Crystal & Space group & Case & Theory & Remark & Result & lab value \\
\hline
BaMgAg$_{2}$Nb$_{2}$O$_{8}$ & #147 & - & TM & - & computed band gap E$_{g}$ 2.4 eV & - \\
La2CrRu3P4 & P-4m2 & - & LAK & doubtful & magnetic moment 0.3 μ_B/atom & - \\
URhAl & #189 & uniaxially strained by +2.25% along [0001], zero transverse strain & PBEsol+SOC & - & magnetic moment 0.5 μ_B/atom & unstrained URhAl (P-62m): saturation moment per atom 0.35 μB (single crystal, 2 K, SQUID magnetometry) \\
CdLi$_{2}$SiTe$_{4}$ & #121 & - & DFT (PBEsol) & doubtful & hole effective mass (harmonic mean over directions) 0.933 m_0 & - \\